DFT results

Crystal  Symmetry  System  Functional  Remark  Result  experiment
GeCu2O4  Fddd  +1% biaxial strain in the (110) plane  r2SCAN+D3(BJ)-ATM  -  largest spin moment on one atom 0.684 μB  unstrained GeCu2O4 (I41/amd): ordered moment 0.89 μB (for Cu, 2 K, neutron powder diffraction)
O3-lithium chromium oxide  -  -  vdW-DF-cx  -  largest spin moment on one atom 2.746 μB  ordered moment 2.68 μB (for Cr, neutron diffraction)
orthorhombic LiFeF₄  Cmmm  +0.8% [100] uniaxial strain  r2SCANh  -  largest spin moment on one atom 4.195 μB; energy relative to the unstrained cell 0.373 meV/atom; uniaxial stress, positive in tension 1.373 GPa  -
trigonal MgMnTeO₆  P312  -  DFT-r2SCAN  not the ground state  largest spin moment on one atom 2.611 μB  -
orthorhombic MgVO₃  Cmcm  -  DFT (LDA)  -  largest spin moment on one atom 1.102 μB  -
monoclinic La₂CrMoO₈  C2  +3% [001] uniaxial strain  DFT-PBEsol  -  largest spin moment on one atom 1.437 μB; energy relative to the unstrained cell 0.507 meV/atom; uniaxial stress, positive in tension 0.035 GPa  -
trigonal ordered Mg₀.₅Cd₀.₅Mn₂Te₃  P3m1  -  DFT-HSE06  not the ground state  largest spin moment on one atom 4.555 μB  -
CaMn2P2  P-3m1  -  DFT-HSE06  -  largest spin moment on one atom 4.517 μB  ordered moment 4.2 μB (for Mn, give or take 0.5, at a low temperature, by neutron diffraction, on a single crystal)
monoclinic CsVS₂  C2/c  -2% [010] uniaxial strain  DFT-HSE06  -  largest spin moment on one atom 0.015 μB  -
trigonal CaInVF₆  P312  -2.25% [0001] uniaxial strain  PBEsol+SOC  -  largest spin moment on one atom 1.855 μB; largest orbital moment on one atom, in size 0.317 μB  -
CsRb3Co2O4  Amm2  -  r2SCAN+rVV10  -  largest spin moment on one atom 2.325 μB  -
NaIrF6  R-3m  -  DFT-HSE06  -  largest spin moment on one atom 1.119 μB  -
tetragonal Co₂CrTe₄  P-42m  -  HISS  not the ground state  largest spin moment on one atom 2.916 μB  -
MoVTe4  P-6m2  -  DFT-HSE06  -  largest spin moment on one atom 1.483 μB  -
VTaO4  I41md  -  r2SCAN+rVV10  -  largest spin moment on one atom 1.611 μB  -
rhombohedral WVTe₄  R3m  cell parameters taken from WMoTe₄  r2SCAN+rVV10  -  largest spin moment on one atom 1.226 μB  -